DFT results

Calculations on Li2O in Fm-3m, No. 225 (+3% strain applied along the [001] axis) with PBEsol+D3(BJ) yield a lowest optical phonon at the zone centre (negative if imaginary) of 470.9 cm⁻¹.
Calculations on Zn3Rh2La in P6/mmm, No. 191 (+2% strain applied along the [1-100] axis) with GGA-PBEsol (remark: without LO-TO splitting) yield a top optical phonon of 249 cm-1.
With SevenNet-l3i5 (machine-learned potential), we obtain for GaBiSe4 in Cmmm a volume of 28.0 Å³/atom.
With GGA-PBEsol, we obtain for Pt3Zr2Y in P4/mmm, No. 123 a lattice constant a of 3.368 Å, a lattice constant c of 10.15 Å, a density of 12.35 g/cm³, a mean distance to the nearest neighbour of 2.853 Å and a mean distance from Pt to its 13 nearest neighbours of 3.066 Å.
With rev-vdW-DF2, we obtain for Pb2SnSe2Te in P-3m1 a volume of 31.6 Å³/atom.
With GGA-PBEsol, we obtain for AuCu2La in P4/mmm, No. 123 (at the lattice parameters of LaPd2Au) a calculated band gap of 0.00 eV.
Calculations on Ag2Au4YLa5 in I4mm, No. 107 with HSE06 yield a volume of 26.8 Å³/atom.
With MS1, we obtain for CdSiP2 chalcopyrite a volume of 21.3 Å³/atom.
Calculations on GaLuO3 in R-3c, No. 167 with GGA-PBEsol yield a volume of 10.7 Å³/atom.
With GGA-PBEsol, we obtain for ZnLaSi in P-6m2, No. 187 (under biaxial strain of +2% in the (0001) plane) (remark: without LO-TO splitting) a top optical phonon of 298 cm-1.
Calculations on Mg2Si2PSbAs2 in C2 with GGA-PBEsol yield a mean electron mass of 0.26 m_e.
With LDA, we obtain for BiScSe2Cl2 in Cm, No. 8 a mean electron mass of 0.71 m_e.
With rVV10, we obtain for Hf3S4Se2 in P31m an elastic constant C33 of 41.67 GPa, an elastic constant C44 of 10.12 GPa and a Poisson's ratio (Hill average) of 0.235.
Calculations on In2Ba2O5 in P4/mmm, No. 123 with TM (remark: doubtful: the gap is so narrow that the bands may be inverted) yield a hole mass (harmonic mean over directions) of 0.749 m_e.
With r²SCAN, we obtain for ZnO (under biaxial strain of -2.4% in the (10-10) plane) a volume of 11.6 Å³/atom. Experimentally, unstrained ZnO (P63mc) has a volume of 11.90 Å³/atom (298 K, diffraction).
Calculations on kesterite SnZnCu2Se4 in I-4, No. 82 ((100) plane strained biaxially by +1%, remaining dimensions unchanged) with B3LYP yield a calculated band gap of 1.00 eV. Measurements on unstrained SnZnCu2Se4 (tetragonal, I-4) find a band gap of 1.0 eV.
With vdW-DF2, we obtain for WSc2Y4O12 in P1, No. 1 an energy of formation of -3.73 eV/atom.
With GGA-PBEsol, we obtain for RhTiAs in F-43m, No. 216 (+2% strain applied along the [111] axis) an energy relative to the unstrained cell of 3.913 meV/atom and a uniaxial stress, positive in tension of 3.812 GPa.
Calculations on CrCuSe2 in R3m, No. 160 (under 5 GPa) with HSE12 yield a calculated band gap of 0.84 eV.
With GGA-PBEsol, we obtain for MgZnGeS4 in I-4 (on the lattice of CdZnGeS4) a lowest optical phonon at the zone centre (negative if imaginary) of 101.4 cm⁻¹, a mean electronic relative permittivity of 5.729, a long-wavelength refractive index (mean over directions) of 2.393 and a birefringence (extraordinary less ordinary index) of 0.092.
With SOGGA11, we obtain for Na3WO3F3 in R3 (-1.2% uniaxial strain along [0001]) a calculated band gap of 5.01 eV.
With r2SCAN+rVV10, we obtain for defect stannite Ga2ZnSe4 in I-42m, No. 121 a volume of 23.6 Å³/atom.
With PET-MAD-S 1.6 (machine-learned potential), we obtain for Al2AgLiTe4 in I-4, No. 82 a lowest optical phonon at the zone centre (negative if imaginary) of 42.36 cm⁻¹.
With r2SCAN+D3(BJ), we obtain for Bi4S4I3Cl in Cm (remark: without LO-TO splitting) a top optical phonon of 253 cm-1.
With r²SCAN, we obtain for Mo2TiSe6 in P3m1, No. 156 (under biaxial strain of -1.5% in the (0001) plane) a density of states within about 0.2 eV of the Fermi level of 0.128 states/eV per atom.
Calculations on Ag3Cu2La in P6/mmm, No. 191 with GGA-PBEsol yield a density of states within about 0.2 eV of the Fermi level of 0.676 states/eV per atom, a shear modulus (Hill average) of 33.63 GPa, a Young's modulus (Hill average) of 90.77 GPa, an elastic constant C11 of 147.1 GPa, an elastic constant C12 of 77.63 GPa and an elastic constant C13 of 78.11 GPa.
Calculations on Fe4RuHf in F-43m, No. 216 with HSE06 yield an energy of formation of -0.18 eV/atom.
With GGA-PBEsol, we obtain for ZnMgCdSSe2 in Cc, No. 9 (+1.5% strain along the [010] axis, no transverse cell relaxation) (remark: without LO-TO splitting) a top optical phonon of 327 cm-1.
With MS2, we obtain for LiO4Cl in I-42m, No. 121 a volume of 11.8 Å³/atom. In experiments on LiO4Cl (Pnma), the volume is 11.91 Å³/atom (173 K, diffraction).
Calculations on montroydite (HgO) in Pnma, No. 62 (under biaxial strain of +1% in the (001) plane) with HSE06+D3 yield a lattice constant a of 6.715 Å, a lattice constant b of 5.773 Å, a lattice constant c of 3.592 Å, a density of 10.33 g/cm³, a mean distance to the nearest neighbour of 2.029 Å and a shortest distance from Hg to its first shell of neighbours of 2.029 Å. In the lab, HgO (Pnma) shows a = 6.613, b = 5.521, c = 3.522 Å (diffraction, on the paper's own axes). In the lab, unstrained HgO (montroydite, Pnma) shows a density of 11.211 g/cm³ (298 K, X-ray cell volume).
With GGA-PBEsol, we obtain for CdAg2SiSSe3 in Cm, No. 8 (remark: without LO-TO splitting) a top optical phonon of 462 cm-1.
With vdW-DF3-opt2, we obtain for Mo3HfS6Te2 in P3m1, No. 156 a density of states within about 0.4 eV of the Fermi level of 0.202 states/eV per atom.